Calculated properties

At the GLLB-SC level, the YTlS2 (11-20) surface in R-3m, rhombohedral (5.9 Å film) shows a computed band gap of 2.66 eV.

According to MACE-MPA-0 (machine-learned potential), Pb8SeS3Te4 in R-3m has a bulk elastic modulus of 42 GPa.

According to DFT (PBEsol), the AuSrSi3 (100) surface in I4mm, tetragonal (4.4 Å film) has an E_surf of 0.88 J/m².

According to HSE06@PBE, the (001) surface of rock-salt MgSe in Fm-3m (10.9 Å film) has an ionization potential of 5.92 eV.

At the DFT (PBEsol) level, the (001) surface plane of clinocervantite (SbO2) (6.5 Å film) shows a mean distance to the closest neighbouring atom of 1.955 angstrom, a height difference between the highest and lowest nuclei in the film of 6.471 angstrom and a separation of the closest pair of atoms of 1.931 angstrom.

At the mBJ level, Al2BP3 in I-4m2, tetragonal shows a computed width of the largest electronic gap close to EF of 1.626 eV and a computed E_LUMO − E_HOMO of 1.626 eV.

According to DFT (PBE), Vac_W^0 (next to 2 Mo, 1 S and 5 Te) in MoW3S4Te4 in Pm, monoclinic (24-atom cell) (remark: doubtful) has a density of states within about 0.4 eV of the Fermi energy of 0.385 states/eV per atom.

According to DFT (LDA), Sn substituting for Al (next to 2 Ir and 6 Rh) in IrRh2Al3 in C2/m (1 in 12) has a density of states within about 0.4 eV of the Fermi energy of 0.365 states/eV per atom.

According to DFT (PBEsol), Cl_S in rock-salt PbS (1 in 16) has a computed width of the largest electronic gap close to EF of 0.229 eV and a computed E_LUMO − E_HOMO of 0.000 eV. Experiment gives undoped PbS (NaCl type, Fm-3m) a band gap of 0.42 eV (300 K, direct).

At the DFT (PBEsol) level, the (101) surface of CoNiSi4 in P4/mmm (6.2 Å film) shows a work function Φ of 5.06 eV.

According to PBE+rVV10L, a (100) film of AlMnGe (about 10 Å thick, with Cr for the outermost Mn) has a work function Φ of 4.52 eV.

At the DFT (r2SCAN) level, AlRh3 in P63/mmc, hexagonal shows a density of states within about 0.4 eV of the Fermi energy of 0.836 states/eV per atom.

At the MACE-MPA-0 (machine-learned potential) level, cubic ZrOS shows an isotropic shear modulus μ (Hill approximation) of 51.79 GPa, a Hill-averaged Young's modulus of 138.3 GPa, a C11 of 204.1 GPa, a C12 of 108.3 GPa, a C44 of 54.57 GPa and a Poisson's ratio (Hill) of 0.336.

According to HSE06@PBE, beta-GaInO3 has a computed band gap of 3.08 eV. As measured, it has a band gap of 3.3 eV (β-Ga2O3 type, approximate).

According to DFT (LDA), a sheet of PtPdS4 in P2/m (2 layers) has an ionization potential of 5.64 eV.

According to PET-OMat-S+D3(BJ) (machine-learned potential), Cl substituting for Se in rock-salt SrSe in Fm-3m (1 in 16) has an energy of substitution of -0.26 eV.

At the WC level, Al_i^0 in AlScN2 in P3m1, trigonal (36-atom cell, from the pure elements) (remark: doubtful: it includes the strain energy of another functional's geometry) shows a formation enthalpy of 5.06 eV.

At the DFT (PBE) level, La_Y in AlB2-type YB2 (1 in 8) shows an energy of substitution of 1.65 eV.

According to PET-OMAD-S (machine-learned potential), AlGa3N4 in Pm, monoclinic has a bulk elastic modulus of 187 GPa.

At the DFT (PBE) level, Vac_Te^0 (next to 2 Mo and 1 Re) in ReMoS2Te2 in Imm2, orthorhombic (24-atom cell) shows a density of states within about 0.4 eV of the Fermi energy of 0.380 states/eV per atom.

At the HSE06@PBE level, the ZrO2 (100) surface in Pca21, orthorhombic (7.9 Å film) shows an electron affinity of 3.03 eV. Experiment gives ZrO2 (phase not stated) an electron affinity of 2.07 eV.

At the optB86b-vdW level, Si_Ge^0 (site 4 of 7) in SnGe7Si4 in P3m1, trigonal (48-atom cell) shows a computed E_LUMO − E_HOMO of 0.000 eV.

At the DFT (PBEsol) level, CaSrF4 in R-3m shows a computed smallest direct gap of 7.048 eV.

At the DFT (PBEsol) level, Sr2SeS in P4/mmm shows an average volume per atom of 28.3 Å3/atom.

At the DFT (r2SCAN) level, Fe2P in P-62m shows a total magnetic moment per atom of 1.05 μB per atom. As measured, Fe2P (P-62m) has a saturation moment per atom of 0.98 μB (hexagonal).

At the DFT (PBE) level, the wurtzite InN (11-20) surface (5.4 Å film) shows an electron affinity of 4.82 eV. Experiment gives InN (P63mc) an electron affinity of 5.8 eV (approximate value).

At the SevenNet-0 (machine-learned potential) level, ZrSnGeSiO8 in Pm shows an enthalpy of formation of -2.23 eV/atom.

At the DFT (PBEsol) level, Bi2Ba2O2Se3 in C2/m, monoclinic shows a unit-cell parameter a of 13.93 angstrom, a lattice parameter b of 4.169 angstrom, a cell length c of 9.762 angstrom, a density of 6.789 g/cm^3, a mean distance to the closest neighbouring atom of 2.488 angstrom and a conventional unit cell angle β of 123.9 deg.

According to DFT (PBEsol), the ZrS (001) surface in P4/nmm, tetragonal (21.4 Å film) has a density of states within about 0.2 eV of the Fermi energy of 0.567 states/eV per atom.

At the PBE+D3(BJ) level, 1T-TiSe2 shows an average volume per atom of 20.5 Å3/atom. Experimentally, TiSe2 (P-3m1) has a volume of 21.60 Å³/atom (diffraction).

According to DFT (PBE), the Mo3KTe3 (0001) surface in P63/m, hexagonal (9.1 Å film) (remark: doubtful: it includes the strain energy of another functional's geometry) has an E_surf of 0.76 J/m².

At the RPBE level, the Sn2SSe (100) surface in Pmn21, orthorhombic (6.2 Å film) shows an electron affinity of 4.11 eV.